Relaxed structures from a DFT study of Ag on Mg's site in MgF2 (P42/mnm)

They can include metastable forms and reference structures, such as a clean host or a free molecule. Learned potentials proposed many of the starting structures, and made any amorphous part.

A periodic cell (1 Ag, 52 F and 25 Mg atoms, charge -3), relaxed in HSE06 with forces of up to 0.12 eV/Å left:
78
Lattice="9.2388 0 -3.0447 0 4.6194 -9.1341 4.6194 9.2388 0" pbc="T T T"
Mg 6.913 6.902 -10.656
F 8.351 10.023 -10.748
Mg 11.55 11.593 -10.656
F 10.111 12.972 -10.631
F 8.269 5.621 -10.485
F 10.308 8.499 -10.362
Mg 9.203 4.603 -9.215
F 8.13 12.052 -9.157
Ag 1.392 4.697 -9.109
Mg 4.38 4.678 -9.121
F 5.946 6.034 -9.118
F 10.641 6.001 -9.078
F 3.246 7.856 -9.132
F 7.773 7.91 -9.1
Mg 4.596 9.243 -9.119
Mg 9.186 9.333 -9.093
F 6.066 10.537 -9.143
F 10.614 10.703 -9.089
F 12.342 12.512 -9.068
Mg 2.213 6.892 -7.661
F 5.47 3.74 -7.594
F 8.316 5.567 -7.644
Mg 6.885 6.91 -7.627
Mg 11.541 6.96 -7.637
F 5.514 8.32 -7.59
F 10.125 8.362 -7.597
F 3.708 10.139 -7.574
F 12.951 10.17 -7.627
Mg 6.923 11.524 -7.612
Mg 11.511 11.583 -7.591
F 8.287 10.094 -7.52
F 3.893 5.734 -7.438
F 5.33 12.481 -7.252
Mg 9.222 4.699 -6.161
F 3.22 3.217 -6.079
F 7.794 3.301 -6.108
Mg 4.631 4.627 -6.06
F 10.602 6.123 -6.138
F 3.233 7.842 -6.053
F 7.841 7.805 -6.083
F 12.383 7.863 -6.132
Mg 4.615 9.223 -6.064
Mg 9.238 9.214 -6.064
F 10.589 10.664 -6.106
F 6.102 5.968 -6.046
F 6.133 10.466 -6.011
F 10.35 3.929 -4.869
F 12.905 10.221 -4.784
Mg 2.298 2.306 -4.567
Mg 6.965 2.296 -4.573
F 5.494 3.65 -4.591
F 0.882 3.711 -4.581
F 8.39 5.506 -4.563
Mg 11.575 6.925 -4.551
F 5.521 8.261 -4.585
F 10.135 8.303 -4.576
F 8.356 10.133 -4.558
F 3.726 5.534 -4.528
Mg 6.971 6.887 -4.541
F 1.409 1.374 -3.089
F 6.059 1.378 -3.089
F 10.069 2.514 -3.086
F 3.242 3.198 -3.095
F 7.692 3.303 -3.055
Mg 9.393 4.382 -3.059
F 6.129 5.83 -3.115
F 7.898 7.801 -3.059
Mg 4.635 4.564 -3.044
F 10.641 5.936 -3.036
F 12.362 7.764 -3.048
Mg 4.613 9.199 -3.002
Mg 9.296 9.229 -3.045
F 5.461 7.917 -1.891
F 3.86 1.066 -1.67
F 3.723 5.504 -1.556
Mg 6.985 6.821 -1.552
Mg 2.231 2.285 -1.486
F 5.498 3.679 -1.5

A periodic cell (1 Ag, 52 F and 25 Mg atoms, charge +3), relaxed in HSE06 with forces of up to 0.50 eV/Å left:
78
Lattice="9.2388 0 -3.0447 0 4.6194 -9.1341 4.6194 9.2388 0" pbc="T T T"
F 8.365 5.481 -10.741
Mg 6.78 7.067 -10.655
F 10.207 8.274 -10.67
F 10.158 12.932 -10.669
F 8.408 10.055 -10.624
Mg 11.436 11.458 -10.533
F 6.063 6.002 -9.177
F 10.618 5.989 -9.187
F 7.883 7.739 -9.177
F 3.18 7.803 -9.151
F 7.829 12.457 -9.153
F 12.463 12.49 -9.167
Mg 4.651 4.614 -9.14
F 1.33 5.949 -9.14
Mg 9.301 9.119 -9.107
Mg 4.58 9.283 -9.149
F 6.012 10.693 -9.148
F 10.624 10.592 -9.042
Mg 9.236 4.617 -8.929
F 0.88 3.746 -7.697
F 3.693 5.54 -7.66
F 5.521 8.348 -7.679
F 12.971 10.203 -7.676
F 5.526 3.706 -7.599
Mg 6.92 6.934 -7.597
F 10.177 8.275 -7.572
F 8.384 10.045 -7.617
F 3.682 10.184 -7.641
Mg 7.094 11.417 -7.645
Mg 11.54 11.558 -7.57
F 8.285 5.495 -7.535
Mg 2.437 7.005 -7.522
F 3.169 3.257 -6.158
Mg 4.652 9.272 -6.156
F 6.008 10.707 -6.171
Mg 4.594 4.663 -6.116
F 5.999 6.041 -6.094
F 10.613 5.973 -6.145
F 7.862 7.816 -6.084
Mg 9.268 9.194 -6.062
F 7.853 3.151 -6.008
Mg 9.209 4.585 -6.021
F 3.248 7.884 -6.033
F 10.693 10.6 -6.02
Mg 11.424 6.852 -4.656
Mg 2.321 2.299 -4.608
F 5.478 3.811 -4.561
F 3.684 5.581 -4.606
Mg 2.311 6.928 -4.567
Mg 6.941 6.924 -4.581
F 5.575 8.363 -4.642
F 8.335 10.151 -4.579
F 8.362 0.873 -4.482
Mg 6.769 2.438 -4.533
F 0.89 3.655 -4.502
F 10.179 3.673 -4.537
F 8.34 5.509 -4.499
F 10.168 8.317 -4.517
Mg 4.624 9.241 -3.248
F 3.238 3.265 -3.136
Mg 4.561 4.738 -3.072
Ag 9.233 0.006 -3.047
F 1.398 1.367 -3.011
F 6.03 1.401 -3.025
F 7.849 3.166 -3.029
Mg 9.281 4.574 -3.029
F 5.979 6.118 -3.001
F 10.681 6.055 -3.027
F 3.243 7.867 -2.991
F 7.798 7.856 -3.001
F 12.53 7.909 -3.038
Mg 9.21 9.243 -3.037
Mg 2.425 2.4 -1.645
F 5.453 3.803 -1.554
F 3.702 0.925 -1.508
F 3.654 5.583 -1.508
Mg 7.081 6.79 -1.522
F 5.496 8.376 -1.436

A periodic cell (1 Ag, 52 F and 25 Mg atoms, charge -2, net moment 1 μB), relaxed in HSE06 with forces of up to 0.22 eV/Å left:
78
Lattice="9.2388 0 -3.0447 0 4.6194 -9.1341 4.6194 9.2388 0" pbc="T T T"
Mg 6.932 6.92 -10.653
F 8.368 10.07 -10.704
Mg 11.573 11.574 -10.662
F 10.137 12.963 -10.64
F 8.25 5.591 -10.474
F 10.324 8.53 -10.403
Mg 9.198 4.614 -9.161
Mg 4.564 4.626 -9.128
Ag 0.859 4.69 -9.136
F 10.633 6.02 -9.11
F 5.955 6.052 -9.11
F 3.307 7.801 -9.134
F 7.807 7.902 -9.108
Mg 4.612 9.246 -9.133
Mg 9.219 9.313 -9.09
F 6.069 10.566 -9.14
F 10.597 10.73 -9.091
F 7.941 12.302 -9.136
F 12.378 12.488 -9.076
F 5.508 3.737 -7.598
F 3.718 5.553 -7.569
F 8.31 5.564 -7.624
Mg 2.244 6.947 -7.63
Mg 6.913 6.935 -7.623
Mg 11.543 6.942 -7.631
F 5.534 8.329 -7.608
F 10.146 8.361 -7.6
F 3.719 10.125 -7.581
F 8.322 10.125 -7.554
F 12.945 10.146 -7.647
Mg 6.927 11.49 -7.588
Mg 11.54 11.566 -7.588
F 5.439 12.579 -7.223
F 3.247 3.187 -6.076
F 7.812 3.282 -6.1
Mg 4.612 4.62 -6.081
Mg 9.221 4.697 -6.138
F 6.037 6.003 -6.087
F 10.601 6.12 -6.126
F 3.266 7.788 -6.081
F 7.851 7.812 -6.084
Mg 4.628 9.208 -6.079
Mg 9.25 9.221 -6.06
F 10.59 10.669 -6.104
F 6.129 10.471 -6.021
F 10.334 3.931 -4.821
F 12.882 10.193 -4.775
Mg 2.297 2.305 -4.568
Mg 6.951 2.293 -4.566
F 0.904 3.728 -4.553
F 5.51 3.67 -4.599
F 8.369 5.5 -4.556
Mg 6.958 6.887 -4.553
Mg 11.584 6.938 -4.551
F 5.527 8.267 -4.597
F 10.155 8.328 -4.559
F 3.707 5.508 -4.549
F 8.344 10.13 -4.548
F 1.401 1.39 -3.072
F 10.193 2.432 -3.058
F 3.268 3.165 -3.071
Mg 9.405 4.403 -3.053
Mg 4.64 4.569 -3.053
F 6.124 5.838 -3.115
F 3.165 7.846 -3.094
F 7.907 7.787 -3.065
F 6.004 1.414 -3.049
F 7.764 3.268 -3.05
F 10.648 5.96 -3.04
F 12.421 7.754 -3.043
Mg 4.603 9.211 -3.04
Mg 9.263 9.231 -3.034
F 5.513 7.973 -1.918
F 3.717 0.925 -1.552
F 3.723 5.497 -1.56
Mg 6.98 6.821 -1.566
Mg 2.253 2.335 -1.52
F 5.526 3.693 -1.508

The host's own cell (MgF2), relaxed in DD-RSH-CAM with the lattice held:
{"group": "P4_2/mnm", "cell": {"a": 4.619, "c": 3.045}, "sites": [["F", "4f", 0.1954, 0.8046, 0.5], ["Mg", "2a", 0, 0, 0]]}

A periodic cell (1 Ag, 52 F and 25 Mg atoms, charge +3), relaxed in DD-RSH-CAM with forces of up to 0.39 eV/Å left:
78
Lattice="9.2388 0 -3.0447 0 4.6194 -9.1341 4.6194 9.2388 0" pbc="T T T"
F 8.389 5.465 -10.8
Mg 6.751 7.093 -10.652
F 10.201 8.265 -10.668
F 10.161 12.942 -10.663
F 8.436 10.042 -10.626
Mg 11.431 11.455 -10.526
F 6.047 6.029 -9.178
F 10.618 5.987 -9.186
F 3.163 7.795 -9.154
F 7.855 7.755 -9.178
F 7.842 12.429 -9.153
F 12.464 12.49 -9.166
Ag 0.005 4.623 -9.132
Mg 4.648 4.623 -9.141
F 1.291 5.903 -9.14
Mg 9.304 9.111 -9.104
Mg 4.574 9.288 -9.146
F 6.044 10.677 -9.15
F 10.636 10.595 -9.042
Mg 9.235 4.616 -8.912
F 5.469 13.009 -7.768
F 3.688 5.537 -7.656
F 5.502 8.357 -7.674
F 12.973 10.198 -7.673
F 5.52 3.722 -7.606
Mg 6.913 6.938 -7.597
F 10.177 8.273 -7.575
F 8.406 10.034 -7.616
F 3.689 10.188 -7.638
Mg 7.117 11.393 -7.643
Mg 11.529 11.559 -7.563
F 8.299 5.498 -7.538
Mg 2.442 7.011 -7.52
F 3.178 3.234 -6.161
Mg 4.654 9.275 -6.157
F 6.034 10.692 -6.169
Mg 4.59 4.667 -6.118
F 6.006 6.045 -6.094
F 10.623 5.978 -6.141
F 7.854 7.812 -6.083
Mg 9.271 9.19 -6.059
F 7.827 3.164 -6.009
Mg 9.207 4.582 -6.021
F 3.238 7.879 -6.037
F 10.683 10.623 -6.017
Mg 11.419 6.846 -4.658
Mg 2.331 2.298 -4.615
F 5.455 3.823 -4.562
F 3.684 5.584 -4.603
Mg 2.311 6.928 -4.567
Mg 6.947 6.92 -4.58
F 5.561 8.359 -4.64
F 8.341 10.135 -4.572
Mg 6.744 2.464 -4.535
F 0.887 3.66 -4.504
F 10.172 3.669 -4.54
F 8.359 5.501 -4.504
F 10.173 8.32 -4.522
F 8.39 0.848 -4.411
Mg 4.626 9.242 -3.265
F 3.225 3.263 -3.136
Mg 4.558 4.746 -3.073
F 1.397 1.367 -3.012
F 6.02 1.428 -3.024
F 7.817 3.18 -3.028
Mg 9.287 4.569 -3.032
F 6.006 6.102 -3
F 10.698 6.062 -3.024
F 7.814 7.829 -3
F 3.242 7.87 -2.991
F 12.572 7.956 -3.039
Mg 9.213 9.234 -3.037
Mg 2.43 2.402 -1.652
F 5.425 3.815 -1.552
F 3.7 0.915 -1.515
F 3.66 5.592 -1.51
Mg 7.11 6.765 -1.526
F 5.47 8.392 -1.377

A periodic cell (1 Ag, 52 F and 25 Mg atoms, charge +2, net moment 1 μB), relaxed in DD-RSH-CAM with forces of up to 0.39 eV/Å left:
78
Lattice="9.2388 0 -3.0447 0 4.6194 -9.1341 4.6194 9.2388 0" pbc="T T T"
F 8.396 5.457 -10.752
Mg 6.813 7.032 -10.662
F 10.185 8.289 -10.667
F 10.155 12.938 -10.663
F 8.398 10.076 -10.642
Mg 11.466 11.473 -10.555
F 6.043 6.022 -9.172
F 10.639 6.009 -9.162
F 7.845 7.777 -9.171
F 12.447 12.465 -9.151
Mg 4.636 4.621 -9.139
F 1.31 5.921 -9.139
F 3.167 7.792 -9.147
Mg 9.271 9.153 -9.114
Mg 4.59 9.263 -9.141
F 10.626 10.606 -9.076
F 6.024 10.672 -9.148
F 7.825 12.446 -9.149
Ag 4.622 13.849 -9.128
Mg 9.268 4.581 -9
F 5.506 8.339 -7.654
F 12.957 10.18 -7.662
F 0.915 3.7 -7.578
F 5.515 3.723 -7.616
F 3.698 5.532 -7.637
F 8.327 5.497 -7.593
Mg 6.926 6.922 -7.609
F 10.157 8.293 -7.59
F 8.36 10.078 -7.623
F 3.697 10.164 -7.63
Mg 7.029 11.465 -7.62
Mg 11.526 11.559 -7.586
Mg 2.404 6.986 -7.533
F 3.214 3.21 -6.118
F 7.818 3.199 -6.058
Mg 4.61 4.639 -6.103
Mg 9.212 4.593 -6.055
F 6.02 6.033 -6.093
F 10.625 5.987 -6.129
F 7.841 7.816 -6.088
F 3.236 7.862 -6.051
Mg 9.25 9.211 -6.077
Mg 4.649 9.256 -6.126
F 10.647 10.639 -6.062
F 6.044 10.65 -6.122
Mg 2.334 2.291 -4.594
Mg 6.831 2.385 -4.561
F 10.164 3.685 -4.551
F 5.501 3.772 -4.556
F 3.704 5.556 -4.589
Mg 2.311 6.925 -4.568
Mg 6.935 6.927 -4.572
Mg 11.457 6.863 -4.647
F 5.534 8.353 -4.587
F 8.345 10.127 -4.564
F 12.947 10.148 -4.598
F 0.903 3.67 -4.519
F 8.354 5.51 -4.527
F 10.163 8.318 -4.543
Mg 4.592 9.27 -3.181
F 3.234 3.243 -3.104
Mg 4.59 4.696 -3.066
F 1.413 1.385 -3.028
F 6.037 1.403 -3.031
F 7.837 3.177 -3.033
Mg 9.271 4.586 -3.039
F 6.016 6.072 -3.009
F 10.693 6.058 -3.033
F 3.222 7.841 -3.018
F 7.818 7.827 -3.008
F 12.548 7.929 -3.042
Mg 9.224 9.229 -3.04
Mg 2.395 2.377 -1.624
F 3.706 0.912 -1.517
F 5.463 3.772 -1.538
F 3.675 5.56 -1.513
Mg 7.05 6.816 -1.518
F 5.465 8.393 -1.431

A periodic cell (1 Ag, 52 F and 25 Mg atoms, charge +1, net moment 2 μB), relaxed in DD-RSH-CAM with forces of up to 0.20 eV/Å left:
78
Lattice="9.2388 0 -3.0447 0 4.6194 -9.1341 4.6194 9.2388 0" pbc="T T T"
F 10.162 8.317 -10.658
F 10.142 12.945 -10.654
F 8.33 5.525 -10.614
Mg 6.872 6.982 -10.647
F 8.357 10.106 -10.646
Mg 11.499 11.505 -10.614
Mg 4.627 4.624 -9.135
F 1.429 6.04 -9.137
F 6.026 6.033 -9.141
F 10.644 6.02 -9.148
F 3.216 7.836 -9.138
F 7.835 7.815 -9.14
Mg 9.257 9.197 -9.123
Mg 4.613 9.259 -9.138
F 10.637 10.626 -9.109
F 6.018 10.681 -9.138
F 7.815 12.46 -9.139
F 12.449 12.458 -9.144
Mg 9.239 4.617 -9.037
F 0.912 3.711 -7.569
F 5.517 3.718 -7.613
F 3.711 5.531 -7.623
F 8.325 5.517 -7.582
Mg 6.924 6.934 -7.604
Mg 2.364 6.969 -7.578
F 10.153 8.317 -7.601
F 5.524 8.351 -7.632
F 8.355 10.112 -7.615
F 3.708 10.155 -7.62
F 12.961 10.159 -7.639
Mg 6.995 11.498 -7.61
Mg 11.539 11.553 -7.604
F 3.214 3.214 -6.101
F 7.824 3.205 -6.075
Mg 4.613 4.634 -6.097
Mg 9.229 4.605 -6.064
F 6.021 6.031 -6.091
F 10.636 6.008 -6.107
F 3.227 7.849 -6.072
F 7.842 7.826 -6.087
Mg 9.25 9.223 -6.081
Mg 4.634 9.252 -6.114
F 10.649 10.644 -6.077
F 6.039 10.653 -6.103
Mg 2.324 2.304 -4.574
Mg 6.868 2.36 -4.568
F 5.508 3.745 -4.563
F 10.155 3.703 -4.559
F 3.71 5.54 -4.577
Mg 2.312 6.929 -4.567
Mg 6.939 6.923 -4.574
Mg 11.498 6.888 -4.601
F 5.538 8.341 -4.596
F 10.152 8.326 -4.555
F 8.346 10.139 -4.565
F 12.951 10.147 -4.609
F 0.902 3.698 -4.539
F 8.339 5.507 -4.546
F 3.226 3.231 -3.069
Mg 4.605 4.66 -3.055
Mg 4.624 9.24 -3.141
F 1.414 1.399 -3.034
F 6.048 1.397 -3.039
F 7.844 3.177 -3.041
Mg 9.25 4.598 -3.04
F 6.028 6.042 -3.038
F 10.647 6.022 -3.04
F 3.22 7.837 -3.03
F 7.837 7.824 -3.037
F 12.433 7.817 -3.041
Mg 9.235 9.233 -3.043
Mg 2.363 2.352 -1.563
F 5.533 8.332 -1.565
F 3.721 0.912 -1.524
F 5.505 3.751 -1.532
F 3.701 5.54 -1.52
Mg 6.991 6.875 -1.531
Ag 0.005 0.004 -0.002

A periodic cell (1 Ag, 52 F and 25 Mg atoms, net moment 1 μB), relaxed in DD-RSH-CAM:
78
Lattice="9.2388 0 -3.0447 0 4.6194 -9.1341 4.6194 9.2388 0" pbc="T T T"
F 8.343 10.126 -10.651
Mg 6.905 6.947 -10.628
F 10.148 8.328 -10.649
Mg 11.518 11.523 -10.629
F 10.139 12.951 -10.647
F 8.273 5.582 -10.429
Ag 0.004 4.621 -9.133
Mg 4.611 4.628 -9.131
Mg 9.237 4.619 -9.05
F 10.658 6.04 -9.121
F 1.453 6.063 -9.135
F 5.978 6.057 -9.11
F 3.224 7.844 -9.135
F 7.802 7.868 -9.111
Mg 9.235 9.222 -9.124
Mg 4.626 9.254 -9.141
F 10.628 10.631 -9.126
F 6.017 10.678 -9.138
F 12.433 12.442 -9.124
F 7.809 12.467 -9.138
F 12.955 10.15 -7.66
F 5.511 3.721 -7.623
F 3.706 5.524 -7.603
F 8.333 5.532 -7.565
Mg 6.923 6.933 -7.604
Mg 2.339 6.954 -7.586
F 5.521 8.349 -7.623
F 10.142 8.33 -7.607
F 8.338 10.136 -7.615
F 3.714 10.15 -7.621
Mg 6.956 11.534 -7.59
Mg 11.537 11.549 -7.611
F 0.965 3.658 -7.387
F 3.259 3.188 -6.068
F 7.799 3.247 -6.106
Mg 4.625 4.618 -6.09
Mg 9.23 4.609 -6.066
F 6.026 6.024 -6.091
F 10.64 6.011 -6.095
F 3.223 7.847 -6.084
F 7.837 7.833 -6.088
Mg 4.633 9.248 -6.112
Mg 9.238 9.239 -6.088
F 6.064 10.611 -6.073
F 10.604 10.669 -6.11
F 12.898 10.199 -4.791
Mg 2.326 2.308 -4.567
Mg 6.907 2.324 -4.589
F 5.525 3.722 -4.563
F 10.149 3.708 -4.557
F 3.721 5.528 -4.571
F 8.342 5.509 -4.555
Mg 2.312 6.929 -4.567
Mg 6.939 6.924 -4.574
Mg 11.523 6.903 -4.592
F 5.53 8.325 -4.614
F 10.157 8.334 -4.575
F 8.352 10.136 -4.555
F 0.908 3.708 -4.518
F 1.43 1.416 -3.054
F 3.234 3.226 -3.051
Mg 4.627 4.635 -3.054
F 6.06 5.99 -3.067
F 3.206 7.818 -3.057
F 7.885 7.8 -3.068
Mg 4.626 9.239 -3.128
F 6.054 1.389 -3.04
F 7.846 3.179 -3.04
Mg 9.238 4.603 -3.037
F 10.639 6.014 -3.043
F 12.409 7.794 -3.043
Mg 9.251 9.23 -3.047
F 5.59 8.275 -1.749
F 3.724 0.907 -1.531
Mg 2.345 2.335 -1.549
F 5.52 3.731 -1.527
F 3.716 5.53 -1.529
Mg 6.958 6.911 -1.55

A periodic cell (1 Ag, 52 F and 25 Mg atoms, charge -1), relaxed in DD-RSH-CAM with forces of up to 0.10 eV/Å left:
78
Lattice="9.2388 0 -3.0447 0 4.6194 -9.1341 4.6194 9.2388 0" pbc="T T T"
Mg 6.896 6.941 -10.624
F 10.139 8.333 -10.625
F 8.326 10.113 -10.648
Mg 11.498 11.502 -10.641
F 10.113 12.941 -10.624
F 8.211 5.634 -10.309
Mg 4.591 4.643 -9.129
Mg 9.235 4.619 -9.083
F 5.935 6.086 -9.094
F 10.671 6.056 -9.112
F 1.616 6.195 -9.137
F 3.295 7.92 -9.135
F 7.774 7.903 -9.095
Mg 9.224 9.222 -9.123
Mg 4.644 9.293 -9.137
F 10.617 10.623 -9.12
F 6.04 10.673 -9.135
F 12.419 12.426 -9.116
F 7.829 12.459 -9.133
F 12.96 10.145 -7.669
F 5.512 3.727 -7.632
F 3.73 5.531 -7.573
F 8.334 5.539 -7.559
Mg 6.922 6.931 -7.61
Mg 2.36 6.974 -7.6
F 10.134 8.332 -7.606
F 5.537 8.362 -7.611
F 3.72 10.141 -7.596
F 8.331 10.137 -7.616
Mg 6.957 11.546 -7.583
Mg 11.539 11.544 -7.612
F 1.022 3.613 -7.27
F 7.765 3.282 -6.123
Mg 4.638 4.612 -6.088
Mg 9.221 4.609 -6.075
F 6.032 6.023 -6.088
F 10.634 6.005 -6.101
F 7.832 7.834 -6.09
F 3.23 7.851 -6.077
Mg 4.642 9.248 -6.104
Mg 9.226 9.245 -6.091
F 6.095 10.579 -6.056
F 10.557 10.695 -6.13
F 3.303 3.164 -6.049
F 12.838 10.249 -4.918
Mg 2.325 2.312 -4.566
Mg 6.903 2.315 -4.597
F 5.531 3.722 -4.562
F 10.142 3.713 -4.582
F 3.729 5.526 -4.572
F 8.326 5.495 -4.566
Mg 2.312 6.928 -4.567
Mg 6.942 6.926 -4.568
Mg 11.505 6.882 -4.577
F 5.531 8.319 -4.618
F 10.135 8.327 -4.604
F 0.903 3.71 -4.51
F 8.353 10.13 -4.547
F 1.446 1.43 -3.062
F 3.246 3.234 -3.059
Mg 4.637 4.636 -3.055
F 6.086 5.957 -3.082
F 3.194 7.799 -3.067
F 7.926 7.773 -3.084
Mg 4.63 9.236 -3.095
Ag 9.228 0.012 -3.044
F 6.038 1.396 -3.046
F 7.824 3.182 -3.043
Mg 9.219 4.564 -3.04
F 10.568 5.938 -3.043
F 12.256 7.654 -3.041
Mg 9.272 9.214 -3.05
F 5.649 8.227 -1.859
F 3.754 0.916 -1.555
F 3.722 5.522 -1.553
Mg 6.964 6.918 -1.553
Mg 2.367 2.353 -1.537
F 5.536 3.744 -1.531

A periodic cell (1 Ag, 52 F and 25 Mg atoms, charge -2, net moment 1 μB), relaxed in DD-RSH-CAM with forces of up to 0.12 eV/Å left:
78
Lattice="9.2388 0 -3.0447 0 4.6194 -9.1341 4.6194 9.2388 0" pbc="T T T"
F 8.354 10.059 -10.683
Mg 11.545 11.542 -10.66
Mg 6.924 6.918 -10.642
F 10.122 12.959 -10.635
F 8.226 5.603 -10.392
F 10.293 8.518 -10.386
Mg 4.551 4.633 -9.127
Mg 9.206 4.607 -9.136
Ag 0.716 4.718 -9.145
F 10.646 6.042 -9.098
F 5.953 6.061 -9.1
F 3.325 7.825 -9.132
F 7.789 7.898 -9.095
Mg 4.637 9.251 -9.136
Mg 9.211 9.303 -9.079
F 6.065 10.59 -9.136
F 10.6 10.715 -9.085
F 7.916 12.313 -9.134
F 12.385 12.454 -9.089
F 12.954 10.132 -7.662
F 5.501 3.738 -7.607
F 3.751 5.561 -7.552
F 8.311 5.55 -7.608
Mg 6.914 6.93 -7.619
Mg 11.546 6.943 -7.624
Mg 2.263 6.971 -7.617
F 5.539 8.338 -7.606
F 10.137 8.365 -7.587
F 3.729 10.11 -7.585
F 8.32 10.121 -7.554
Mg 6.934 11.497 -7.577
Mg 11.537 11.56 -7.595
F 5.494 12.62 -7.189
F 3.26 3.171 -6.064
F 7.793 3.277 -6.118
Mg 4.621 4.614 -6.083
Mg 9.216 4.689 -6.133
F 6.045 6.009 -6.087
F 10.612 6.103 -6.134
F 3.255 7.807 -6.071
F 7.845 7.807 -6.086
Mg 4.641 9.212 -6.084
Mg 9.244 9.223 -6.06
F 10.585 10.674 -6.117
F 6.124 10.5 -6.019
F 12.862 10.207 -4.856
F 10.304 3.918 -4.825
Mg 2.307 2.308 -4.564
Mg 6.944 2.291 -4.585
F 5.516 3.684 -4.595
F 3.726 5.507 -4.557
F 8.358 5.483 -4.569
Mg 6.962 6.884 -4.56
Mg 11.558 6.907 -4.558
F 5.531 8.278 -4.616
F 10.145 8.327 -4.568
F 0.898 3.731 -4.54
F 8.357 10.122 -4.548
F 1.42 1.411 -3.077
F 6.023 1.405 -3.054
F 10.269 2.502 -3.052
F 3.263 3.183 -3.072
F 7.78 3.218 -3.052
Mg 4.648 4.579 -3.062
F 6.123 5.86 -3.117
F 3.174 7.82 -3.085
F 7.915 7.766 -3.078
Mg 4.614 9.206 -3.065
Mg 9.392 4.386 -3.047
F 10.635 5.919 -3.04
F 12.354 7.692 -3.043
Mg 9.267 9.224 -3.037
F 5.558 8.003 -1.958
F 3.759 0.937 -1.567
F 3.733 5.482 -1.56
Mg 6.983 6.83 -1.571
Mg 2.272 2.357 -1.523
F 5.531 3.708 -1.521

A periodic cell (1 Ag, 52 F and 25 Mg atoms, charge -3), relaxed in DD-RSH-CAM:
78
Lattice="9.2388 0 -3.0447 0 4.6194 -9.1341 4.6194 9.2388 0" pbc="T T T"
F 8.346 10.015 -10.717
Mg 6.902 6.904 -10.65
Mg 11.518 11.56 -10.644
F 10.091 12.957 -10.637
F 8.237 5.626 -10.408
F 10.291 8.498 -10.33
Mg 9.203 4.602 -9.184
Ag 1.334 4.741 -9.122
Mg 4.368 4.698 -9.124
F 10.644 6.025 -9.066
F 5.934 6.064 -9.109
F 3.282 7.863 -9.132
F 7.761 7.903 -9.086
Mg 4.611 9.248 -9.123
Mg 9.186 9.31 -9.076
F 6.051 10.563 -9.139
F 10.593 10.705 -9.078
F 8.061 12.084 -9.149
F 12.354 12.473 -9.082
Mg 2.23 6.915 -7.651
F 5.463 3.74 -7.6
F 8.305 5.555 -7.629
Mg 6.883 6.913 -7.623
Mg 11.546 6.957 -7.633
F 5.519 8.336 -7.589
F 10.123 8.366 -7.576
F 3.717 10.129 -7.577
F 12.951 10.149 -7.644
Mg 6.929 11.502 -7.591
Mg 11.508 11.58 -7.599
F 8.296 10.09 -7.526
F 3.892 5.705 -7.418
F 5.413 12.542 -7.209
Mg 9.213 4.695 -6.163
F 3.241 3.187 -6.068
F 7.773 3.293 -6.123
Mg 4.644 4.618 -6.06
F 10.607 6.115 -6.146
F 7.839 7.803 -6.083
Mg 4.617 9.222 -6.071
Mg 9.236 9.217 -6.061
F 10.58 10.676 -6.115
F 6.101 5.983 -6.049
F 3.235 7.84 -6.045
F 6.128 10.481 -6.007
F 10.32 3.922 -4.891
F 12.888 10.228 -4.853
Mg 2.301 2.309 -4.565
Mg 6.959 2.292 -4.583
F 0.878 3.724 -4.573
F 5.505 3.667 -4.584
F 8.375 5.491 -4.581
Mg 11.554 6.897 -4.565
F 5.523 8.273 -4.604
F 10.134 8.306 -4.583
F 8.365 10.121 -4.56
F 3.74 5.518 -4.534
Mg 6.969 6.884 -4.548
F 1.419 1.395 -3.101
F 6.071 1.375 -3.093
F 10.144 2.611 -3.068
F 3.245 3.203 -3.099
F 7.721 3.258 -3.055
Mg 9.384 4.385 -3.05
F 6.131 5.837 -3.121
F 3.159 7.831 -3.083
F 7.914 7.77 -3.075
Mg 9.302 9.224 -3.052
Mg 4.637 4.57 -3.047
F 10.624 5.911 -3.038
F 12.31 7.695 -3.043
Mg 4.62 9.199 -3.03
F 5.519 7.951 -1.944
F 3.882 1.054 -1.691
F 3.728 5.494 -1.557
Mg 6.987 6.813 -1.565
Mg 2.244 2.309 -1.49
F 5.51 3.7 -1.512
